Computed values

LuFe4Al8 (space group I4/mmm), at p = 4 GPa by GGA-PBEsol -> cell parameter a 8.488 angstrom, cell length c 4.913 angstrom, mass per unit volume 5.763 g/cc, mean distance to the closest neighbouring atom 2.525 angstrom, average distance from the Fe site to its 10 nearest neighbors 2.504 angstrom; vs measured: LuFe4Al8 (CeMn4Al8 type, I4/mmm) at ambient pressure: a = 8.687, c = 4.982 Å
Li4CuCoO4 (space group P2/m), -0.5% (001) biaxial strain by GGA-PBE -> cell parameter a 5.257 angstrom, cell parameter along the b axis 2.798 angstrom, cell length c 6.695 angstrom, mass per unit volume 3.748 g/cc, mean distance to the closest neighbouring atom 1.937 angstrom, shortest center-to-vertex distance in the Co coordination polyhedron 1.893 angstrom
Pt10Tl2AsP (space group Pmmm) by GGA-PBEsol -> cell parameter a 3.988 angstrom, cell parameter along the b axis 7.111 angstrom, cell length c 7.977 angstrom, mass per unit volume 18.10 g/cc, mean distance to the closest neighbouring atom 2.551 angstrom, shortest center-to-vertex distance in the Pt coordination polyhedron 2.421 angstrom
Sc6InAlN8 (space group Pmmm), +1.5% axial strain in the [100] direction by GGA-PBE -> cell parameter a 3.231 angstrom, cell parameter along the b axis 6.336 angstrom, cell length c 8.986 angstrom, mass per unit volume 4.726 g/cc, mean distance to the closest neighbouring atom 2.191 angstrom, shortest center-to-vertex distance in the Al coordination polyhedron 2.159 angstrom
TiPtSi2 (space group Pmmm) by GGA-PBEsol -> cell parameter a 3.486 angstrom, cell parameter along the b axis 3.843 angstrom, cell length c 4.158 angstrom, mass per unit volume 8.915 g/cc, mean distance to the closest neighbouring atom 2.595 angstrom, shortest center-to-vertex distance in the Si coordination polyhedron 2.595 angstrom
cubic cesium lead bromide, +2% (111) biaxial strain by GGA-PBE -> cell parameter a 6.037 angstrom, mass per unit volume 4.382 g/cc, mean distance to the closest neighbouring atom 3.256 angstrom, shortest center-to-vertex distance in the Pb coordination polyhedron 3.018 angstrom, maximum first-shell Pb–neighbour separation r_max 3.018 angstrom, ε_⊥ (normal to the (111) plane) -2.518 %; vs measured: unstrained CsPbBr3 (cubic perovskite, Pm-3m): a = 5.874 Å; unstrained CsPbBr3 (orthorhombic, Pnma): density = 4.86 g/cm³
löllingite (iron diarsenide) by GGA-PBEsol -> cell parameter a 5.252 angstrom, cell parameter along the b axis 5.911 angstrom, cell length c 2.842 angstrom, mass per unit volume 7.743 g/cc, mean distance to the closest neighbouring atom 2.328 angstrom; vs measured: a = 5.301, b = 5.986, c = 2.882 Å (diffraction, on the paper's own axes), density = 7.477 g/cm³ (loellingite, X-ray density)
gamma-tungsten trioxide by GGA-PBE (remark: doubtful: the cell's symmetry or starting geometry may have kept it from a lower structure) -> cell parameter a 7.731 angstrom, cell parameter along the b axis 7.569 angstrom, mean distance to the closest neighbouring atom 1.814 angstrom, shortest center-to-vertex distance in the O coordination polyhedron 1.787 angstrom, maximum first-shell O–neighbour separation r_max 1.965 angstrom; vs measured: a = 7.297, b = 7.528, c = 7.68 Å (monoclinic, powder, P21/n setting, XRD Rietveld refinement, on the paper's own axes)
Mg23Eu6Si (space group Fm-3m) by PBE+U -> cell parameter a 14.83 angstrom
HfRh3 (space group Pm-3m) by GGA-PBEsol -> cell parameter a 3.889 angstrom, mass per unit volume 13.76 g/cc, mean distance to the closest neighbouring atom 2.750 angstrom, shortest center-to-vertex distance in the Rh coordination polyhedron 2.750 angstrom, maximum first-shell Rh–neighbour separation r_max 2.750 angstrom; vs measured: a = 3.916 Å (Cu3Au type)
Y2ScInN4 (space group I4/mmm), +1% (110) biaxial strain by GGA-PBE -> cell parameter a 4.779 angstrom, cell length c 9.685 angstrom, mass per unit volume 5.909 g/cc, mean distance to the closest neighbouring atom 2.340 angstrom, shortest center-to-vertex distance in the In coordination polyhedron 2.390 angstrom, maximum first-shell In–neighbour separation r_max 2.589 angstrom
ordered Hf0.4Zr0.6O2 (space group R-3m), at p = 6 GPa by GGA-PBE -> cell parameter a 3.578 angstrom, cell length c 43.82 angstrom, mass per unit volume 8.107 g/cc, mean distance to the closest neighbouring atom 2.183 angstrom, shortest center-to-vertex distance in the O coordination polyhedron 2.172 angstrom, maximum first-shell O–neighbour separation r_max 2.209 angstrom